[HSE06 hybrid DFT] NbCrCo [Imma], at 3 GPa (remark: without LO-TO splitting): highest phonon wavenumber at q = 0 (without LO–TO splitting) = 336 cm-1
[DFT (PBEsol)] CaTe [Pm-3m] (remark: without LO-TO splitting): highest phonon wavenumber at q = 0 (without LO–TO splitting) = 90 cm-1
[PET-OMat-S (machine-learned potential)] Al2Cs2P2S [C2/m, monoclinic], +2% biaxial strain in the (001) plane, other dimensions held (remark: without LO-TO splitting): highest phonon wavenumber at q = 0 (without LO–TO splitting) = 405 cm-1
[PET-OMAD-S (machine-learned potential)] Pt6SiGe3 [C2/m] (remark: without LO-TO splitting): highest phonon wavenumber at q = 0 (without LO–TO splitting) = 277 cm-1
[HSE06 hybrid DFT] chalcopyrite CdSiAs2 [I-42d], +4.5% shear strain between [110] and [001] (remark: without LO-TO splitting): highest phonon wavenumber at q = 0 (without LO–TO splitting) = 399 cm-1
[HSE06 hybrid DFT] Na2SnGeI6 [R3] (remark: doubtful: this method may have relaxed the cell to another structure than the given one; without LO-TO splitting): highest phonon wavenumber at q = 0 (without LO–TO splitting) = 169 cm-1
[HSE06 hybrid DFT] GaAl2InBAs5 [Cm, monoclinic], +1% biaxial strain in the (001) plane (remark: without LO-TO splitting): highest phonon wavenumber at q = 0 (without LO–TO splitting) = 600 cm-1
[PET-MAD-S 1.6 (machine-learned potential)] TlHCl [I4/mmm] (remark: without LO-TO splitting): highest phonon wavenumber at q = 0 (without LO–TO splitting) = 4371 cm-1
[r2SCAN+D3(BJ)] ZnPb2I6 [P-31m, trigonal] (remark: without LO-TO splitting): highest phonon wavenumber at q = 0 (without LO–TO splitting) = 126 cm-1
[HISS] VLi3Se2Te2 [Cmm2, orthorhombic], on the lattice of Li3NbSe2Te2 (remark: without LO-TO splitting): highest phonon wavenumber at q = 0 (without LO–TO splitting) = 426 cm-1
[r2SCAN meta-GGA] zinc-blende SiGe [F-43m, cubic], +2.4% uniaxial strain along [001] (remark: without LO-TO splitting): highest phonon wavenumber at q = 0 (without LO–TO splitting) = 411 cm-1 [experiment: Si0.5Ge0.5 (diamond-type random alloy, Fd-3m): highest zone-centre phonon 490 cm⁻¹ (film, 300 K, Raman scattering)]
[PET-OMAD-S (machine-learned potential)] Ga4Pt3Sr [P4/mmm, tetragonal] (remark: without LO-TO splitting): highest phonon wavenumber at q = 0 (without LO–TO splitting) = 195 cm-1
[r2SCAN meta-GGA] Al3Ru2 [I4/mmm, tetragonal], +3.38% shear strain between [100] and [001] (remark: without LO-TO splitting): highest phonon wavenumber at q = 0 (without LO–TO splitting) = 419 cm-1
[PET-OMAD-S (machine-learned potential)] CuSiPS [R3m] (remark: without LO-TO splitting): highest phonon wavenumber at q = 0 (without LO–TO splitting) = 553 cm-1
[r2SCAN meta-GGA] CrHfC [P3m1, trigonal] (remark: without LO-TO splitting): highest phonon wavenumber at q = 0 (without LO–TO splitting) = 621 cm-1
[SevenNet-l3i5 (machine-learned potential)] VNbN [P4/nmm, tetragonal] (remark: without LO-TO splitting): highest phonon wavenumber at q = 0 (without LO–TO splitting) = 688 cm-1